When BaAu5 (P6/mmm) is calculated with DFT-r2SCAN, the density is 13.89 g/cm³, the mean distance to the nearest neighbour is 2.908 Å, the lattice constant a is 5.880 Å and the mean distance from the Au site to its first shell of neighbours is 2.854 Å. Experiment gives it a = 5.69, c = 4.542 Å (diffraction).
When Ca3BiVO7 (I4mm) is calculated with DFT-PBE, the density is 4.729 g/cm³, the mean distance to the nearest neighbour is 2.079 Å, the lattice constant a is 4.138 Å, the lattice constant c is 20.19 Å and the mean distance from the Bi site to its 6 nearest neighbours is 2.145 Å.
We ran PBE+D3(BJ) on P2Se3 (R-3m) and found that its density is 4.930 g/cm³, its mean distance to the nearest neighbour is 2.547 Å, its lattice constant a is 3.610 Å, its lattice constant c is 26.76 Å and its mean distance from the P site to its 6 nearest neighbours is 2.586 Å.
We ran DFT-PBE on anatase-type tin dioxide and found that its density is 5.863 g/cm³, its mean distance to the nearest neighbour is 2.087 Å, its lattice constant a is 4.056 Å, its lattice constant c is 10.38 Å and its shortest distance from Sn to another atom is 2.087 Å. In experiments on SnO2 (phase not stated), the density is 6950 kg/m³, or 6.95 g/cm³ (tetragonal).
We ran DFT-PBEsol on AuGa3 (P63/mmc) and found that its density is 9.390 g/cm³, its mean distance to the nearest neighbour is 2.784 Å, its lattice constant a is 6.210 Å, its lattice constant c is 4.301 Å and its mean distance from the Au site to its 12 nearest neighbours is 2.945 Å.
We ran PBE+D3(BJ) on ReSSe (P-6m2) and found that its density is 9.227 g/cm³, its mean distance to the nearest neighbour is 2.465 Å, its lattice constant a is 3.163 Å, its lattice constant c is 12.35 Å and its mean distance from the Re site to its 6 nearest neighbours is 2.465 Å.
We ran DFT-r2SCAN on damiaoite (PtIn2) and found that its density is 10.71 g/cm³, its mean distance to the nearest neighbour is 2.776 Å, its lattice constant a is 6.411 Å and its mean distance from the In site to its 4 nearest neighbours is 2.776 Å. Experimentally, it has a density of 10.94 g/cm³ (damiaoite, given as specific gravity) and a = 6.366 Å (cubic).
When ZrTaSi2 (P4/mmm) is calculated with DFT-r2SCAN, the density is 7.520 g/cm³, the mean distance to the nearest neighbour is 2.617 Å, the lattice constant a is 3.722 Å, the lattice constant c is 5.235 Å and the mean distance from the Si site to its 6 nearest neighbours is 2.627 Å.
When InGaAlAs3 (P3m1) is calculated with DFT-PBE, the density is 4.722 g/cm³, the mean distance to the nearest neighbour is 2.513 Å, the lattice constant a is 4.162 Å, the lattice constant c is 10.23 Å and the mean distance from the As site to its 4 nearest neighbours is 2.553 Å.
When AgHg2N (P4/mmm) is calculated with DFT-PBEsol, the density is 8.979 g/cm³, the mean distance to the nearest neighbour is 2.255 Å, the lattice constant a is 4.774 Å, the lattice constant c is 4.245 Å and the mean distance from the Hg site to its 2 nearest neighbours is 2.387 Å.
We ran DFT-PBEsol on ordered Mg0.625Cd0.375Te (P222) and found that its density is 4.558 g/cm³, its mean distance to the nearest neighbour is 2.791 Å, its lattice constant a is 6.447 Å, its lattice constant b is 6.465 Å, its lattice constant c is 12.93 Å and its mean distance from the Te site to its 4 nearest neighbours is 2.797 Å.
When ordered AlSe0.75S0.25 (P3m1) is calculated with PBE+D3(BJ), the density is 3.293 g/cm³, the mean distance to the nearest neighbour is 2.418 Å, the lattice constant a is 3.685 Å, the lattice constant c is 16.16 Å and the mean distance from the Al site to its 4 nearest neighbours is 2.454 Å.